When CsNi₃In₅ (space group P6/mmm) is calculated with r2SCAN+rVV10, the V/N is 25.5 Å³ per atom. When RbAg₂Se₂ (space group P3̄m1) is calculated with r2SCAN meta-GGA, the V/N is 27.4 Å³ per atom. When Ba18Bi11O44(PO4) (space group P1) is calculated with r2SCAN meta-GGA, the V/N is 17.9 Å³ per atom. We ran HSEsol on Cs₁₆Ag₇Bi₈RhBr₄₈ (space group I4/m) and found that its V/N is 34.8 Å³ per atom. When Nb₁₃Co₁₁Ge₁₂ (space group Pm) is calculated with r2SCAN meta-GGA, the V/N is 14.3 Å³ per atom. When Ti₇C₆ (space group P1̄) is calculated with r2SCAN meta-GGA, the V/N is 11.0 Å³ per atom. When Zr₂NiSi₄SbTe (space group I4mm) is calculated with r2SCAN meta-GGA, the V/N is 18.1 Å³ per atom. We ran r2SCAN meta-GGA on Li₆₀AgNb₁₁O₅₈(O₂) (space group Pm) and found that its V/N is 9.7 Å³ per atom. When ZrBr₃ (space group P6₃/mcm) is calculated with r2SCAN+rVV10, the V/N is 30.6 Å³ per atom. When 2H-MoTe2 (space group P63/mmc) is calculated with r2SCAN+rVV10, the V/N is 26.3 Å³ per atom. In experiments on it, the volume is 24.96 Å³/atom (diffraction). When Zr₃Ge (space group I4̄) is calculated with r2SCAN meta-GGA, the V/N is 21.2 Å³ per atom. We ran r2SCAN meta-GGA on BaMgSbF (space group P4/nmm) and found that its V/N is 26.1 Å³ per atom. We ran r2SCAN+rVV10 on CsGaSe₂-mC64 and found that its V/N is 31.5 Å³ per atom. When CaY₂ZrTe₆ (space group C2/m) is calculated with r2SCAN+rVV10, the V/N is 33.4 Å³ per atom. When Co2AlSi (space group Fm-3m) is calculated with r2SCAN meta-GGA, the V/N is 10.8 Å³ per atom. When Lu₈InAl₇O₂₄ (space group P1̄) is calculated with PBE0, the V/N is 10.3 Å³ per atom. When Bi₃SbS₆ (space group Pmc2₁) is calculated with r2SCAN+D4, the V/N is 25.2 Å³ per atom. When AgFe2F7 (space group P-1) is calculated with r2SCAN meta-GGA, the V/N is 14.7 Å³ per atom. When KNaTl2Te4 (space group P4/mcc) is calculated with r2SCAN+rVV10, the V/N is 32.6 Å³ per atom. We ran r2SCAN0 on Ba7Ca16HgBr48 (space group P3) and found that its V/N is 36.2 Å³ per atom. We ran r2SCAN meta-GGA on Na₂NbSbO₆ (space group R3̄) and found that its V/N is 11.7 Å³ per atom. When Mn₂InTaO₆ (space group R3) is calculated with r2SCAN+U, the V/N is 11.9 Å³ per atom. We ran r2SCAN meta-GGA on Na₂₅ZrNb₇O₃₂ (space group P1) and found that its V/N is 12.2 Å³ per atom. When Sc4Se3S3 (space group P21/m) is calculated with r2SCAN+rVV10, the V/N is 22.6 Å³ per atom. We ran r2SCAN meta-GGA on HoErLuYO₆ (space group Ibca) and found that its V/N is 14.4 Å³ per atom. When GePH4Cl3 (space group R3m) is calculated with r2SCAN+rVV10, the V/N is 18.0 Å³ per atom. When CuMgHgAlTe4 (space group I-4) is calculated with r2SCAN meta-GGA, the V/N is 30.8 Å³ per atom. We ran r2SCAN+rVV10 on Ag2Te (space group Fd-3m) and found that its V/N is 24.9 Å³ per atom. Measurements on Ag2Te (P21/c) find a volume of 22.58 Å³/atom (295 K, diffraction). We ran HSE06+D3 on wurtz-stannite Li₂CdSnS₄ and found that its V/N is 21.6 Å³ per atom. Experimentally, it has a volume of 22.48 Å³/atom (296 K, diffraction). We ran r2SCANh on half-Heusler HfPtGe and found that its V/N is 19.1 Å³ per atom. We ran r2SCAN meta-GGA on LiAgCuMg4In2AlS10 (space group P1) and found that its V/N is 22.1 Å³ per atom. We ran r2SCAN meta-GGA on Ag₂O (space group Ibam) and found that its V/N is 16.5 Å³ per atom. Experimentally, Ag2O (Pn-3m) has a volume of 17.98 Å³/atom (diffraction).